Simulation summary

| Crystal | Symmetry | System | Functional | Remark | Result | measured |
|---|---|---|---|---|---|---|
| Pd₂Ru₂GeSi | P-6m2 | - | LDA | - | mean density of states in a window of roughly ±0.2 eV centred on E_F 0.701 states/eV per atom | - |
| Cu₃Zn₂Al₅ | Cm | +2.4% uniaxial strain along [001] | PBEsol+D3(BJ) | - | mean density of states in a window of roughly ±0.2 eV centred on E_F 0.291 states/eV per atom | - |
| MoSi2-type Ti₂Pd | I4/mmm | - | PBE | - | mean density of states in a window of roughly ±0.2 eV centred on E_F 0.660 states/eV per atom; average v_F 4.042 10⁵ m/s | - |
| VTiSi | F-43m | - | PBEsol | - | mean density of states in a window of roughly ±0.2 eV centred on E_F 1.077 states/eV per atom; average v_F 3.231 10⁵ m/s; spin polarization near E_F -27.89 %; maximum atom-resolved spin moment 2.128 μB | - |
| rock-salt yttrium monoselenide | Fm-3m | - | optB88-vdW | - | mean density of states in a window of roughly ±0.2 eV centred on E_F 0.514 states/eV per atom; average v_F 8.264 10⁵ m/s | - |
| SrHg | Pm-3m | - | LDA (VWN) | - | mean density of states in a window of roughly ±0.2 eV centred on E_F 0.613 states/eV per atom; average v_F 6.365 10⁵ m/s | - |
| IrCu | P-6m2 | on the lattice of CoCu | LDA | - | mean density of states in a window of roughly ±0.2 eV centred on E_F 0.913 states/eV per atom; average v_F 3.817 10⁵ m/s | - |
| HfNbC₂ | P4/mmm | - | r²SCAN+rVV10 | - | mean density of states in a window of roughly ±0.2 eV centred on E_F 0.280 states/eV per atom; average v_F 7.589 10⁵ m/s | - |
| WReS3Se | P3m1 | on the lattice of TiReS3Se | LDA | - | mean density of states in a window of roughly ±0.2 eV centred on E_F 0.460 states/eV per atom | - |
| Mn₆IrPd | P-6m2 | +1.6% uniaxial strain along [0001], other dimensions held | PBE | - | mean density of states in a window of roughly ±0.2 eV centred on E_F 0.811 states/eV per atom; E(ε) − E(0) 4.957 meV atom⁻¹; uniaxial normal stress (compression negative) 8.216 GPa | - |
| MnPd | Pm-3m | - | revTPSS | not the ground state | mean density of states in a window of roughly ±0.2 eV centred on E_F 0.513 states/eV per atom; average v_F 6.515 10⁵ m/s; maximum atom-resolved spin moment 3.932 μB | MnPd (CuAuI type, P4/mmm): ordered moment = 4.4 μB (for Mn, 298 K, neutron diffraction) |
| VPt2S3Se3 | P3m1 | on the lattice of SnPt2S3Se3 | PBEsol | - | mean density of states in a window of roughly ±0.2 eV centred on E_F 0.337 states/eV per atom; spin polarization near E_F 74.81 %; maximum atom-resolved spin moment 1.347 μB | - |
| Ta₃W₂C₅ | R-3m | at 4 GPa | r²SCAN | doubtful | mean density of states in a window of roughly ±0.2 eV centred on E_F 0.310 states/eV per atom | - |
| NbMoN2 | P-6m2 | on the lattice of WMoN2 | PBEsol | - | mean density of states in a window of roughly ±0.2 eV centred on E_F 0.385 states/eV per atom | - |
| NaYNi₄Si₂ | P-6m2 | - | LDA | - | mean density of states in a window of roughly ±0.2 eV centred on E_F 0.593 states/eV per atom | - |
| Sr₃SnO | Pm-3m | on the lattice of Ca3SnO | LDA | - | mean density of states in a window of roughly ±0.2 eV centred on E_F 0.045 states/eV per atom | - |
| HfTa | Cmmm | - | PBE | - | mean density of states in a window of roughly ±0.2 eV centred on E_F 1.596 states/eV per atom; average v_F 4.254 10⁵ m/s | - |
| Ni₂CoSn | Fm-3m | - | PW91 | - | mean density of states in a window of roughly ±0.2 eV centred on E_F 1.434 states/eV per atom; average v_F 2.005 10⁵ m/s; spin polarization near E_F -62.00 %; maximum atom-resolved spin moment 1.326 μB | - |
| HfNbN2 | P-6m2 | - | LDA | - | mean density of states in a window of roughly ±0.2 eV centred on E_F 0.497 states/eV per atom; average v_F 5.409 10⁵ m/s | - |
| LaAl₂ (lanthanum dialuminide) | Fd-3m | on the lattice of CaAl2 | r²SCAN | - | mean density of states in a window of roughly ±0.2 eV centred on E_F 0.548 states/eV per atom | - |
| nickeline (NiAs) | P63/mmc | at 10 GPa | PBEsol | - | mean density of states in a window of roughly ±0.2 eV centred on E_F 0.493 states/eV per atom; melting temperature T_m 1288 K | NiAs (hexagonal, P63/mmc) at ambient pressure: melting point = 967 °C, or 1240 K |
| RuCoNi2 | Cc | +2.4% uniaxial strain along [100], other dimensions held | r²SCAN | - | mean density of states in a window of roughly ±0.2 eV centred on E_F 1.066 states/eV per atom; spin polarization near E_F -42.22 %; maximum atom-resolved spin moment 2.005 μB | - |
| B1 zirconium nitride | - | - | LDA | - | mean density of states in a window of roughly ±0.2 eV centred on E_F 0.320 states/eV per atom; average v_F 10.51 10⁵ m/s | - |
| VCuI2F | P2/m | on the lattice of VCuBr2F | LDA | - | mean density of states in a window of roughly ±0.2 eV centred on E_F 0.627 states/eV per atom; spin polarization near E_F 72.69 %; maximum atom-resolved spin moment 2.389 μB | - |
| In₂CO | P4/mmm | +2% biaxial strain in the (001) plane, other dimensions held | PBE+D4 | - | mean density of states in a window of roughly ±0.2 eV centred on E_F 0.171 states/eV per atom; average v_F 7.484 10⁵ m/s | - |
| WRe7 | Pmmm | - | PBE | - | mean density of states in a window of roughly ±0.2 eV centred on E_F 0.804 states/eV per atom | - |
| Hf₂Zr₃N₅ | I4/mmm | - | PBE | - | mean density of states in a window of roughly ±0.2 eV centred on E_F 0.316 states/eV per atom | - |
| Re₃N | P-6m2 | +3% biaxial strain in the (11-20) plane | PBEsol | doubtful: the k-mesh, or the interpolation on it, may be too coarse | mean density of states in a window of roughly ±0.2 eV centred on E_F 0.470 states/eV per atom; average v_F 5.696 10⁵ m/s | - |
| Ir (iridium) | - | - | PBEsol | - | mean density of states in a window of roughly ±0.2 eV centred on E_F 0.886 states/eV per atom; average v_F 8.032 10⁵ m/s; G_H 253.5 GPa; Young's modulus E in the Hill approximation 625.8 GPa; C11 659.0 GPa; C12 259.3 GPa | shear modulus = 200 GPa, Young's modulus = 515 GPa (fcc), C11 = 590 GPa (fcc), C12 = 242 GPa (single crystal, 300 K) |
| ZrMoMn₂Ru₄ | R-3m | -0.75% biaxial strain in the (0001) plane | PBEsol | - | mean density of states in a window of roughly ±0.2 eV centred on E_F 0.731 states/eV per atom; spin polarization near E_F 56.76 %; maximum atom-resolved spin moment 3.234 μB; E(ε) − E(0) 2.460 meV atom⁻¹; mean in-plane stress (negative in compression) -3.240 GPa | - |
| TiNbO₄ | Cmmm | - | PBEsol | - | mean density of states in a window of roughly ±0.2 eV centred on E_F 0.575 states/eV per atom | - |
| rock-salt indium nitride | - | - | WC | - | mean density of states in a window of roughly ±0.2 eV centred on E_F 0.032 states/eV per atom | - |